First-principles data

When SnPbO3 (Fd-3m) at ambient pressure is measured, the volume is 15.39 Å³/atom (diffraction). According to PBEsol, SnPbO$_3$ [No. 148] (at 3 GPa) has a volume of 15 A^3/atom. According to LDA, ZnAgPd$_2$ [No. 225] has a volume of 14 A^3/atom. According to PBEsol, ordered BaHf$_{0.5}$Ti$_{0.5}$RhP$_2$ [No. 21] has a volume of 21 A^3/atom. According to r2SCAN-L, Ni$_2$SrSi$_2$N [No. 139] (uniaxial [100] strain of +3%) has a volume of 15 A^3/atom. At the r2SCAN+SOC level, InLaSi$_2$ [No. 164] ((11$\bar{2}$0) biaxial strain, ε = -4.5%) shows a volume of 23 A^3/atom. According to r2SCAN, ordered Cd$_{0.25}$Hg$_{0.75}$S$_{0.25}$Se$_{0.25}$Te$_{0.5}$ [No. 38] has a volume of 31 A^3/atom. At the r2SCAN+SOC level, Rh$_4$CaP$_3$ [No. 123] shows a volume of 15 A^3/atom. At the MS2 level, Ge$_2$Si [No. 141] shows a volume of 22 A^3/atom. According to HSE06, Pd4NiAu [P4/mmm] has a volume of 15 A^3/atom. According to MACE-MPA-0 (machine-learned potential), Al$_4$Fe$_6$MnHf [No. 12] has a volume of 13 A^3/atom. According to BLYP, NbTa2Mo [F-43m] has a volume of 18 A^3/atom. At the rMS-RPBEl level, KCd2InSe2S2 [Fmm2] (remark: doubtful: it relaxed to a cell whose proportions differ from the given one's by over 8%) shows a volume of 31 A^3/atom. At the r2SCAN level, Mo$_5$W$_2$Ta [No. 139] shows a volume of 16 A^3/atom. According to r2SCAN+SOC, Pt$_3$CaB [No. 187] has a volume of 15 A^3/atom. According to r2SCAN, La2ZrTiGe2 [Immm] has a volume of 24 A^3/atom. At the r2SCAN level, HgBeS$_2$ [No. 8] shows a volume of 19 A^3/atom. Experiment gives unstrained NiGe (Pnma) a volume of 13.40 Å³/atom (diffraction). According to rVV10, NiGe [P4/nmm] (-4.5% biaxial strain in the (110) plane) has a volume of 13 A^3/atom. According to r2SCAN, ordered Sn$_{1.5}$Si$_{1.5}$Pb [No. 38] (at 3 GPa) has a volume of 29 A^3/atom. According to PBEsol, PdNi$_5$Ti$_2$ [No. 21] (remark: doubtful: it relaxed to a cell whose proportions differ from the given one's by over 8%) has a volume of 12 A^3/atom. According to HSE06, AlNi$_2$Y$_2$ [No. 71] has a volume of 19 A^3/atom. According to PBEsol, Zn$_3$Pt$_2$Y [No. 44] has a volume of 16 A^3/atom. According to HSE06, Zr$_2$Y [No. 166] has a volume of 26 A^3/atom. According to PET-OMAD-S (machine-learned potential), BaCaSe2 [R-3m] has a volume of 30 A^3/atom. At the CHGNet 0.3.0 (machine-learned potential) level, Co$_2$Ru$_2$YLaB$_4$ [No. 21] (uniaxial [100] strain of +0.75%) shows a volume of 14 A^3/atom. At the r2SCAN level, Zn$_3$PbSe$_4$ [No. 160] shows a volume of 26 A^3/atom. At the LDA level, Y$_2$Se$_2$Te [No. 71] shows a volume of 30 A^3/atom. At the HSE06 level, Au2MgSiTe4 [I-4] shows a volume of 30 A^3/atom. According to PET-MAD-S 1.6 (machine-learned potential), AlIn$_3$N$_3$Sb [No. 8] has a volume of 18 A^3/atom. According to r2SCAN, Ba$_3$SSe$_2$ [No. 15] has a volume of 36 A^3/atom. According to PBEsol, SnZr$_2$ [No. 140] has a volume of 22 A^3/atom. According to PET-OMat-S (machine-learned potential), Co2Ir [P-6m2] (remark: not the ground state) has a volume of 12 A^3/atom. According to rVV10, ordered GeS$_{0.5}$Se$_{1.5}$ [No. 8] ((001) biaxial strain, ε = -3.6%) has a volume of 27 A^3/atom.